Calculated properties

ordered GaSe$_{0.5}$S$_{0.5}$ (P3m1, trigonal), +0.5% uniaxial strain along [1-100]
functional: rVV10
remark: without LO-TO splitting
highest-frequency Γ mode without LO–TO splitting: 318 cm^-1
measured: unstrained GaSe0.5S0.5 (alloy, layered hexagonal, P63/mmc): highest zone-centre phonon = 340 cm⁻¹ (Raman spectroscopy)

Hf$_2$Zr$_2$CN$_3$ (Pmm2, orthorhombic)
functional: PET-OMat-S (machine-learned potential)
remark: without LO-TO splitting
highest-frequency Γ mode without LO–TO splitting: 589 cm^-1

Ag2SnGeTe4 (Fmm2)
functional: PET-OMat-S (machine-learned potential)
remark: without LO-TO splitting
highest-frequency Γ mode without LO–TO splitting: 202 cm^-1

Ti$_2$Pt (I4/mmm, tetragonal)
functional: PET-OMat-S (machine-learned potential)
remark: without LO-TO splitting
highest-frequency Γ mode without LO–TO splitting: 309 cm^-1

GaAlS2Se (Cm), +0.5% biaxial strain in the (100) plane
functional: DFT-r2SCAN
remark: without LO-TO splitting
highest-frequency Γ mode without LO–TO splitting: 497 cm^-1

MgYScCo$_2$ (I-4m2, tetragonal)
functional: DFT-PBEsol
remark: without LO-TO splitting
highest-frequency Γ mode without LO–TO splitting: 346 cm^-1

MgZnSn$_2$As$_4$ (I-4, tetragonal)
functional: DFT-r2SCAN
remark: without LO-TO splitting
highest-frequency Γ mode without LO–TO splitting: 305 cm^-1

Ag$_2$WS$_4$ (I-42m, tetragonal)
functional: r2SCAN+rVV10
remark: without LO-TO splitting
highest-frequency Γ mode without LO–TO splitting: 452 cm^-1

KAgF$_2$ (P6$_3$/mmc, hexagonal), +1.5% biaxial strain in the (11-20) plane
functional: r2SCAN+D3(BJ)
remark: without LO-TO splitting
highest-frequency Γ mode without LO–TO splitting: 355 cm^-1

Be2Ge2P3Sb (C2)
functional: PET-OMat-S (machine-learned potential)
remark: without LO-TO splitting
highest-frequency Γ mode without LO–TO splitting: 571 cm^-1

Sr$_2$Ca$_2$Ru$_4$SiGe$_3$ (I4mm, tetragonal)
functional: DFT-r2SCAN
remark: without LO-TO splitting
highest-frequency Γ mode without LO–TO splitting: 368 cm^-1

MgNi$_2$Ga (P4/mmm, tetragonal)
functional: DFT-r2SCAN
remark: without LO-TO splitting
highest-frequency Γ mode without LO–TO splitting: 352 cm^-1

Mg$_3$MnSe$_2$Te$_2$ (R3m, rhombohedral)
functional: DFT-r2SCAN
remark: not the ground state; without LO-TO splitting
highest-frequency Γ mode without LO–TO splitting: 314 cm^-1

KCO$_3$ (R-3c, rhombohedral)
functional: DFT-PBEsol
remark: without LO-TO splitting
highest-frequency Γ mode without LO–TO splitting: 1437 cm^-1

Nb$_3$Rh (Fm-3m, cubic)
functional: PET-OMat-S (machine-learned potential)
remark: without LO-TO splitting
highest-frequency Γ mode without LO–TO splitting: 215 cm^-1

Sr$_2$HgO$_2$Br$_2$ (C2/m, monoclinic)
functional: WC
remark: without LO-TO splitting
highest-frequency Γ mode without LO–TO splitting: 576 cm^-1

HgCd2S2Se (R3m)
functional: DFT-PBEsol
remark: without LO-TO splitting
highest-frequency Γ mode without LO–TO splitting: 280 cm^-1

Nb$_5$Ag (Cmmm, orthorhombic), -1.5% uniaxial strain along [100]
functional: DFT-HSE06
remark: without LO-TO splitting
highest-frequency Γ mode without LO–TO splitting: 237 cm^-1

VRhZn (P4/nmm, tetragonal)
functional: DFT-HSE06
remark: without LO-TO splitting
highest-frequency Γ mode without LO–TO splitting: 371 cm^-1

GeSb$_4$Se$_7$ (P-3m1, trigonal), +1.5% shear strain between [1-100] and [0001]
functional: r2SCAN+rVV10
remark: without LO-TO splitting
highest-frequency Γ mode without LO–TO splitting: 212 cm^-1

NbV2CN2 (Amm2)
functional: SevenNet-0 (machine-learned potential)
remark: without LO-TO splitting
highest-frequency Γ mode without LO–TO splitting: 575 cm^-1

GeSiC2 (R3m)
functional: DFT-r2SCAN
remark: without LO-TO splitting
highest-frequency Γ mode without LO–TO splitting: 818 cm^-1

NiSi$_2$ (Fm-3m, cubic), +3.6% biaxial strain in the (111) plane, other dimensions held
functional: DFT-r2SCAN
remark: without LO-TO splitting
highest-frequency Γ mode without LO–TO splitting: 308 cm^-1

Ca$_2$InO$_3$Cl (P4/nmm, tetragonal)
functional: DFT-PBEsol
remark: without LO-TO splitting
highest-frequency Γ mode without LO–TO splitting: 685 cm^-1

CaLiScIn (F-43m, cubic)
functional: DFT-HSE06
remark: without LO-TO splitting
highest-frequency Γ mode without LO–TO splitting: 278 cm^-1

WSeTe (C2/m, monoclinic), -2% biaxial strain in the (100) plane
functional: r2SCAN+D3(BJ)
remark: without LO-TO splitting
highest-frequency Γ mode without LO–TO splitting: 299 cm^-1

ScPd$_2$CuGa$_2$ (P-3m1, trigonal)
functional: PET-OMat-S (machine-learned potential)
remark: without LO-TO splitting
highest-frequency Γ mode without LO–TO splitting: 226 cm^-1

Al2AsSbO8 (Cmmm)
functional: DFT (LDA)
remark: without LO-TO splitting
highest-frequency Γ mode without LO–TO splitting: 845 cm^-1

ScInPbI$_6$ (P312, trigonal)
functional: DFT-PBEsol
remark: without LO-TO splitting
highest-frequency Γ mode without LO–TO splitting: 194 cm^-1

TaPdS$_2$ (R-3m, rhombohedral)
functional: PET-OMat-S (machine-learned potential)
remark: without LO-TO splitting
highest-frequency Γ mode without LO–TO splitting: 429 cm^-1

In$_3$Bi$_2$ (P-3m1, trigonal)
functional: DFT-PBEsol
remark: without LO-TO splitting
highest-frequency Γ mode without LO–TO splitting: 101 cm^-1

RhPtAl2 (P4/mmm)
functional: DFT-r2SCAN
remark: without LO-TO splitting
highest-frequency Γ mode without LO–TO splitting: 326 cm^-1